| Crystal | Symmetry | Case | Method | Remark | Result | experiment |
|---|---|---|---|---|---|---|
| ZrFe<sub>3</sub>Ge<sub>2</sub> | P6/mmm, hexagonal | - | r2SCAN | - | crystallographic density D<sub>x</sub> 7.66 g cm⁻³; energy relative to competing phases 84 meV per atom; cohesive energy 4.83 eV atom⁻¹; electronic density of states at the Fermi level N(E<sub>F</sub>) 0.24 per eV per atom | - |
| YCdIn | P-3m1, trigonal | - | r2SCAN | - | total magnetic moment per atom 0.00 μ_B/atom | - |
| Ta<sub>2</sub>BC | Cmcm, orthorhombic | - | r2SCAN | - | G 179 GPa; elastic modulus (E) 449 GPa | - |
| scheelite-type calcium selenate | - | - | HSE06 | - | calculated minimum direct energy gap 5.83 eV | - |
| HfNb<sub>2</sub>Mo | Immm, orthorhombic | - | r2SCAN | - | enthalpy of formation -0.06 eV atom⁻¹ | - |
| TiTaAl<sub>6</sub> | P4/mmm, tetragonal | - | r2SCAN | - | B<sub>0</sub> 129 GPa | - |
| CaCoSi2 | Cmcm | - | r2SCAN | - | enthalpy of formation -0.48 eV atom⁻¹ | - |
| C<sub>2</sub>H<sub>6</sub>TeSBr<sub>4</sub> | P-1, triclinic | - | r2SCAN+rVV10 | - | volume per atom 18.3 Å³ per atom | volume 18.30 Å³/atom (120 K, diffraction) |
| columbite-type nickel metavanadate | - | - | PBEsol+DMFT at 600 K, paramagnetic | - | largest unscreened (instantaneous) local moment along one axis within DMFT 1.86 Bohr magnetons; max. long-lived local moment m<sub>z</sub> (DMFT, PM phase) 1.80 Bohr magnetons; calculated energy gap of the paramagnetic state from dynamical mean-field theory 2.41 eV | - |
| CrZrSe<sub>4</sub> | P3m1, trigonal | - | r2SCAN+rVV10 | the magnetic order is undecided | largest local moment 2.79 Bohr magnetons; net magnetization 0.00 T; abs(P(E<sub>F</sub>)) 0.00 %; E(lowest non-FM order) − E(FM) -3.4 meV per magnetic atom | - |
| BaRh<sub>2</sub>Cu | R-3m, rhombohedral | - | r2SCAN | - | enthalpy of formation -0.11 eV atom⁻¹ | - |
| α-quartz BeF2 | P3121 | - | r2SCAN | - | G 25 GPa; elastic modulus (E) 56 GPa | - |
| Fe5Ge | P-3m1 | - | r2SCAN | - | volume per atom 12.0 Å³ per atom | - |
| (10-12)-oriented Li<sub>4</sub>MgGe surface | P-3m1, trigonal | - | r2SCAN | - | surface energy σ 0.54 J/m2 | - |
| aluminium sulfide | R-3c, rhombohedral | - | diffusion Monte Carlo on cohesion (with LDA's fixed nodes) | - | diffusion Monte Carlo cohesive energy 4.42 eV atom⁻¹ | Al2S3 (P61): cohesive energy 4.59 eV per atom (heats of formation) |
| cristobalite-like boron phosphate | - | - | r2SCAN+rVV10 | - | total magnetic moment per atom 0.00 μ_B/atom | - |
| (0001)-oriented TlLaSe<sub>2</sub> surface | R-3m, rhombohedral | - | r2SCAN+rVV10 | - | valence band maximum below the vacuum level 4.62 eV | - |
| HgSH | P2<sub>1</sub>/c, monoclinic | - | r2SCAN+D4 | - | enthalpy of formation -0.14 eV atom⁻¹ | - |
| Ba8Sb4H2O | I4/mmm | - | r2SCAN | - | calculated VBM–CBM gap 0.96 eV | - |
| CNS<sub>2</sub>F<sub>5</sub> | P-1, triclinic | - | r2SCAN+rVV10 | - | crystallographic density D<sub>x</sub> 2.37 g cm⁻³; energy relative to competing phases 324 meV per atom; cohesive energy 3.63 eV atom⁻¹ | - |
| Be<sub>2</sub>Si<sub>2</sub>As<sub>3</sub>P | C2, monoclinic | - | diffusion Monte Carlo on cohesion (with LDA's fixed nodes, against r2SCAN) | - | diffusion Monte Carlo correction to the cohesive energy -0.08 eV atom⁻¹ | - |
| PdGa2 | Fm-3m | (311) surface | r2SCAN | - | E<sub>vac</sub> − E<sub>F</sub> 4.22 eV | - |
| Mg<sub>3</sub>NiO<sub>4</sub> | R-3m, rhombohedral | start: r²SCAN | spin-polarised G0W0@r2SCAN (with r2SCAN+U's spin-orbit coupling added) | - | E<sub>g</sub> (r²SCAN+G₀W₀+SOC) 5.39 eV; energy separation between spin-up and spin-down conduction band minima from single-shot GW on r2SCAN with SOC 0.08 eV; E(lowest empty d) − E<sub>CBM</sub> (G₀W₀/r²SCAN + SOC) 0.18 eV | - |
| LaMnRhSi2 | I-4m2 | - | r2SCAN | - | B<sub>0</sub> 118 GPa | - |
| (10-13)-oriented SrBe<sub>3</sub>O<sub>4</sub> surface | P-62c, hexagonal | - | r2SCAN | - | surface energy σ 1.38 J/m2 | - |
| Ge<sub>5</sub>Te<sub>6</sub> | R-3m, rhombohedral | - | r2SCAN+D4 | - | total magnetic moment per atom 0.00 μ_B/atom | - |
| Ir<sub>5</sub>Sn<sub>7</sub> | I4mm, tetragonal | - | r2SCAN | - | B<sub>0</sub> 156 GPa | - |
| ferrous titanate | P-1, triclinic | - | r2SCAN+U | - | volume per atom 10.6 Å³ per atom | FeTiO3 (R-3): volume 10.53 Å³/atom (diffraction) |
| MnFeB<sub>3</sub> | Cmcm, orthorhombic | - | r2SCAN | - | crystallographic density D<sub>x</sub> 5.83 g cm⁻³; energy relative to competing phases 131 meV per atom; cohesive energy 5.48 eV atom⁻¹; electronic density of states at the Fermi level N(E<sub>F</sub>) 0.39 per eV per atom | - |
| MgMo<sub>2</sub>O<sub>4</sub> | Fd-3m, cubic | u: 4.3, double counting: following, bands: r2scan, kelvin: 600 | r2SCAN+DMFT at 600 K with U = 4.3 eV | - | minimum of the magnetic-ion character at the VBM and at the CBM (DMFT, 0 if gapless or if the gap is set by a wide band) 83 % | - |
| LaRh<sub>3</sub>Si<sub>2</sub> | Imma, orthorhombic | - | r2SCAN | - | calculated VBM–CBM gap 0.00 eV | band gap 0 eV (a metal, no gap) |
| SnSiO<sub>4</sub> | I-4, tetragonal | - | r2SCAN | - | enthalpy of formation -2.21 eV atom⁻¹ | - |